DFT results

Rh5PtB6 (R32), +1% biaxial strain in the (0001) plane, other dimensions held; PBEsol; mean distance to the closest neighbouring atom 2.091 angstrom; shortest Rh–neighbor distance in the first coordination shell 2.199 angstrom; maximum distance from Rh to its first-shell neighbors 2.237 angstrom
ordered GeS<sub>0.25</sub>Se<sub>0.75</sub> (Pm); LDA; reciprocal of the direction-averaged inverse hole effective mass 0.569 mₑ
NbPO<sub>5</sub> (Cc); PBE (remark: doubtful: the cell's symmetry or starting geometry may have kept it from a lower structure); atomic volume 12 Å³ per atom [observed: NbPO5 (P4/n): volume 11.97 Å³/atom (diffraction)]
Hf3V2N5 (R-3m); SevenNet-0 (machine-learned potential); G<sub>Hill</sub> 70.93 GPa; Hill-averaged Young's modulus 194.9 GPa; C<sub>11</sub> 346.7 GPa; C<sub>12</sub> 230.9 GPa; C<sub>13</sub> 198.7 GPa; C<sub>33</sub> 363.8 GPa
TaHf<sub>4</sub>C<sub>2</sub>N<sub>3</sub> (R-3m), (0001) in-plane biaxial strain of +0.8%; LDA; electronic density of states near the Fermi level (within about 0.2 eV) 0.279 states/eV per atom; ΔE vs. the undeformed cell 2.371 meV per atom; mean in-plane stress (negative in compression) 4.281 GPa
Nb-Mn-Ir-Ni compound NbMnIrNi (Pmm2), -1% uniaxial deformation along [100]; MACE-MPA-0 (machine-learned potential); ΔE vs. the undeformed cell 0.910 meV per atom; σ (uniaxial, tension positive) -2.071 GPa
w-AlN; HSE06; calculated smallest valence-to-conduction band gap at the same k-point 5.377 eV [observed: band gap 6.2 eV (wurtzite, 298 K)]
Sc2InGaO6 (R3), +3% uniaxial strain along [1-100]; LDA; effective mass of electrons 0.43 mₑ
zinc indium selenide (ZnIn<sub>2</sub>Se<sub>4</sub>) (Aem2); PBEsol+U (remark: doubtful: it includes the strain energy of another functional's geometry); energy per atom referenced to the I-4 atomic arrangement 9.061 meV per atom
tantalum platinum selenide (TaPt<sub>3</sub>Se<sub>8</sub>) (P2/m), (100) in-plane biaxial strain of +3.6%; PBE+D3(BJ); ΔE vs. the undeformed cell 20.75 meV per atom; mean in-plane stress (negative in compression) 4.436 GPa
monoclinic Fe2NiPtB4 (#6), -3% biaxial strain in the (001) plane; PBEsol; atomic volume 8 Å³ per atom
hcp Ag; PET-OMat-S (machine-learned potential); Debye temperature from elastic wave velocities 201.3 K [observed: Ag (fcc, Fm-3m): Debye temperature 212 K (at T near the Debye temperature, x-ray diffraction)]
scandium copper sulfide (ScCuS<sub>2</sub>) (P3m1), -0.8% uniaxial deformation along [0001]; PBEsol; lowest ω<sub>opt</sub>(Γ) (< 0 if imaginary) 109.5 cm^-1; direction-averaged optical dielectric constant 11.01; directionally averaged long-wavelength refractive index 3.317
titanium tantalum silicide (TiTaSi<sub>2</sub>) (Immm), +3% biaxial strain parallel to (010), zero out-of-plane strain; PBE; electronic density of states near the Fermi level (within about 0.2 eV) 0.540 states/eV per atom; Fermi-surface average of v<sub>F</sub> 5.184 10⁵ m/s; ΔE vs. the undeformed cell 34.15 meV per atom; mean in-plane stress (negative in compression) 11.20 GPa
Co-Pd-In-Sn compound Co<sub>3</sub>Pd<sub>3</sub>In<sub>2</sub>Sn<sub>2</sub> (Pmm2); r²SCAN; electronic density of states near the Fermi level (within about 0.2 eV) 0.558 states/eV per atom; spin polarisation near the Fermi level -29.58 %; largest local magnetic moment (spin contribution) 1.696 Bohr magnetons
rubidium cadmium antimonide (RbCdSb) (P4/nmm); vdW-DF-cx (remark: without LO-TO splitting); highest phonon wavenumber at q = 0 (without LO–TO splitting) 147 cm^-1
lead oxide (PbO), sheet, uniaxial ΔL/L<sub>0</sub> = +3% along the in-plane direction orthogonal to a shortest lattice vector; PET-OMat-S (machine-learned potential); ΔE vs. the undeformed cell 0.929 meV per atom; in-plane uniaxial stress (+ tensile, − compressive) 0.187 N/m
Ir-Pt-Cu compound IrPtCu<sub>6</sub> (P-6m2); MACE-MPA-0 (machine-learned potential); C<sub>44</sub> 39.99 GPa
InGa<sub>2</sub>Sb<sub>2</sub>As (Cm); PBEsol; formation energy -0.1 eV/atom
potassium manganese iron oxide (KMn<sub>4</sub>Fe<sub>3</sub>O<sub>12</sub>) (Im-3); PBE+U; largest local magnetic moment (spin contribution) 4.260 Bohr magnetons
AlIn<sub>3</sub>N<sub>2</sub>As<sub>2</sub> (Pm), [100] axis strained by -2.25%, remaining dimensions unchanged; SCAN; calculated band gap 0.0 eV
titanium tungsten oxide (TiWO<sub>5</sub>) (I4mm), under an applied pressure of 6 GPa; LDA; calculated band gap 0.6 eV
ordered Si<sub>0.5</sub>Ge<sub>0.5</sub> (Fm-3m), fixed SiSn cell; r²SCAN; DOS at the Fermi level 0.540 states/eV per atom
ordered GaTe<sub>0.5</sub>Se<sub>0.5</sub> (R3m), (0001) in-plane biaxial strain of -2.25%; LDA; calculated smallest valence-to-conduction band gap at the same k-point 0.697 eV [observed: GaTe0.5Se0.5 (alloy, monoclinic, C2/m): band gap 1.8 eV (nanostructure, photoluminescence)]